First-principles data

BiSbO4 (bismuth antimonate) (space group P2_1/c) / r²SCAN / volume 13.8 Å³/atom [lab value: BiSbO4 (C2/c): volume = 12.86 Å³/atom (293 K, diffraction)]
KYW2O8 (space group C2/c) / r²SCAN / gap slope with pressure -0.1 meV/GPa / calculated gap slope with log volume 0.01 eV / calculated least direct gap slope with log volume 0.50 eV / hydrostatic bulk modulus 101 GPa
AlCoY2 (space group P4/mmm) / r²SCAN / colour CIELAB (L*) 76 / colour CIELAB (a*) 2 / colour CIELAB (b*) -1 / colour CIELAB (C*) 2
RhYCa3O6 (space group R-3c) / r²SCAN shifted to the HSE06 gap / refractive index at 589 nm (across c) 2.06 / refractive index at 589 nm (along c) 2.18
GaTa5Ge2 (space group I4/mcm) / r²SCAN / interband ε2 (0.5 eV) 54 / interband ε2 (0.75 eV) 38 / interband ε2 (1 eV) 29 / interband ε2 (1.25 eV) 27 / interband ε2 (1.5 eV) 24 / interband ε2 (2 eV) 23
Ca2Rb2AsP (space group P4mm) / r²SCAN+rVV10 / electron mass (in the ab plane) 0.26 m_e / electron mass (along c) 0.38 m_e
HfPbGe2O7 (space group C2) / HSE / calculated band gap 4.81 eV
ScCsH2As2O8 (space group P-1) / r²SCAN / shear modulus 22.8 GPa / Young's modulus 58.6 GPa / Poisson ratio 0.28 / density 3.83 g/cm³ / hydrostatic bulk modulus 43.7 GPa / universal anisotropy index 0.77
NaRbGeO3 (space group Pna2_1) / r²SCAN / hole mass (along a) 3.3 m_e / hole mass (along b) 13 m_e / hole mass (along c) 16 m_e
Ga6Rh7La4 (space group Im-3m) / r²SCAN / mean Bader charge (La) 1.52 e / mean Bader charge (Rh) -0.86 e / mean Bader charge (Ga) -0.01 e
Pt3PdBa2 (space group R-3m) / r²SCAN / mean Bader charge (Ba) 1.23 e / mean Bader charge (Pd) -0.36 e / mean Bader charge (Pt) -0.70 e
HfW2O8 (hafnium tungstate) (space group P-3m1) / HSE / calculated band gap 5.30 eV
NaN3 (space group R-3m) / r²SCAN / volume 14.3 Å³/atom
ZnMg2As2 (space group P3m1) / r²SCAN / bulk over shear modulus 2.09 / longitudinal sound speed 4.86 km/s / transverse sound speed 2.62 km/s / mean sound speed 2.93 km/s / Debye temperature 321 K / minimum lattice thermal conductivity 0.76 W/(m K)
YSi2 (yttrium disilicide) (space group C2/m) / r²SCAN / formation energy -0.59 eV/atom
SbAsS3 (space group Pnma) / r²SCAN+rVV10 / energy above hull 36 meV/atom / cohesive energy 3.23 eV/atom / density 4.11 g/cm³ / formation energy with spin-orbit coupling -0.204 eV/atom [lab value: SbAsS3 (getchellite, P21/c): density = 3.92 g/cm³ (measured specific gravity)]
C4H7N7O4 (space group P-1) / r²SCAN+rVV10 / electrons per atom (filled shells, N 2p) 3.0 / band centre from the valence band top (filled shells, N 2p) -5.61 eV
Ho2O2S (holmium oxysulfide) (space group P-3m1) / r²SCAN / shear modulus 74.5 GPa / Young's modulus 189 GPa / Poisson ratio 0.27 / density 8.15 g/cm³ / hydrostatic bulk modulus 134 GPa / universal anisotropy index 0.11 [lab value: density = 8.02 g/cm³ (X-ray)]
half-Heusler FeTaSb / r²SCAN / shear modulus 98.8 GPa / Young's modulus 253 GPa / Poisson ratio 0.28 / density 11.5 g/cm³ / hydrostatic bulk modulus 190 GPa / universal anisotropy index 0.22
SnMgLi2S4 (space group I-4) / r²SCAN / distance to the next valence band 0.00 eV
BaAuF6 (space group C2/m) / r²SCAN / sizes of spin moments (with spin-orbit coupling, Au) 0.37 μB
Rb2K3IO6 (space group C2/m) / r²SCAN / formation energy -1.35 eV/atom
V2Te3 (space group C2/m) / r²SCAN+rVV10 / sizes of spin moments (with spin-orbit coupling, V) 1.65 μB
AgTiWO6 (space group C2/c) / r²SCAN / nearest neighbours (W–O) 1.89 Å / nearest neighbours (Ti–O) 1.90 Å / nearest neighbours (Ag–O) 2.16 Å